Ca6Ge2O in P21/c; PBE0-1/3; calculated maximum bandgap in the neighbourhood of the Fermi energy: 1.928 eV; calculated E_LUMO − E_HOMO: 1.928 eV
As3W2 in C2/m; r²SCAN; a-axis lattice constant: 13.35 Å; b-axis length: 3.321 Å; cell parameter along the c axis: 9.610 Å; vs observed: a = 13.322, b = 3.277, c = 9.593 Å (295 K, powder XRD, on the paper's own axes)
B1 cadmium sulphide; SCAN+rVV10; volume: 20.0 Å³ per atom; vs observed: CdS (F-43m): volume = 24.81 Å³/atom (diffraction)
Se5Zr in Cmcm; DFT-LDA; formation energy from the elements: -0.71 eV atom⁻¹